{"formula": "Ba2InO3F", "sg": "P4/nmm", "case": "atoms: as cut", "xc": "G0W0 from r2SCAN", "calculated G₀W₀ quasiparticle band gap [eV]": 4.32, "lab value": "band gap = 4.28 eV (powder, diffuse reflectance)"}
{"formula": "L10 AgPd (110) surface", "sg": "P4/mmm", "xc": "r2SCAN meta-GGA", "specific surface energy [J/m2]": 1.38}
{"formula": "Au5Ba8", "sg": "C2/m", "xc": "r2SCAN meta-GGA", "shear modulus μ [GPa]": 7, "Young modulus [GPa]": 19}
{"formula": "CuIr2", "sg": "P-3m1", "xc": "r2SCAN meta-GGA", "K0 [GPa]": 291}
{"formula": "Th6Mn23-type Lu6Fe23", "sg": "Fm-3m", "xc": "r2SCAN+rVV10", "max. atomic moment [μB]": 2.83, "magnetization [T]": 1.50, "modulus of the electron spin polarization P(EF) [%]": 8, "FM stabilisation energy against the most favourable competing order [meV per magnetic atom]": 59}
{"formula": "Mo12InGd7O48", "sg": "Cm", "xc": "HSE06 hybrid DFT", "calculated band gap in the presence of spin-orbit coupling [eV]": 5.02}
{"formula": "Li24TiNb7O32", "sg": "Cm", "xc": "r2SCAN meta-GGA", "formation energy from the elements [eV atom⁻¹]": -2.60}
{"formula": "LaB3O6 (lanthanum metaborate)", "sg": "C2/c", "xc": "HSE06 hybrid DFT", "calculated smallest valence-to-conduction band separation at the same k-point [eV]": 7.41, "calculated band gap in the presence of spin-orbit coupling [eV]": 7.42}
{"formula": "Ir2Ta2Sr", "sg": "I4/mmm", "xc": "r2SCAN meta-GGA", "mean atomic volume [A^3/atom]": 21.3}
{"formula": "SnZrO4", "sg": "Cmmm", "case": "neutral vacancy on the O sublattice", "xc": "r2SCAN meta-GGA", "vacancy-induced change in total magnetic moment [μB]": 0.00}
{"formula": "LiBiS2", "sg": "R-3m", "xc": "a fit to the RPA's screening (on r2SCAN's bands)", "inverse screening length [Å⁻¹]": 1.22}
{"formula": "β-K2SO4-type thallium selenate (101) surface", "xc": "r2SCAN meta-GGA", "specific surface energy [J/m2]": 0.11}
{"formula": "hexagonal cadmium sulfide", "xc": "HSE06+D3", "mean atomic volume [A^3/atom]": 24.5, "lab value": "volume = 25.12 Å³/atom (diffraction)"}
{"formula": "CdHg2Se3", "sg": "Cc", "xc": "r2SCAN meta-GGA", "magnetic moment per atom [μB per atom]": 0.00}
{"formula": "monoclinic gadolinium molybdate (11-1) surface", "xc": "HSE06, as a correction to r2SCAN", "remark": "about 0.7 eV less on a face of like energy", "EA (HSE06) [eV]": 4.87, "IP_HSE06 [eV]": 9.56}
{"formula": "Ga2SeS", "sg": "P-3m1", "xc": "rev-vdW-DF2", "calculated band gap [eV]": 1.04}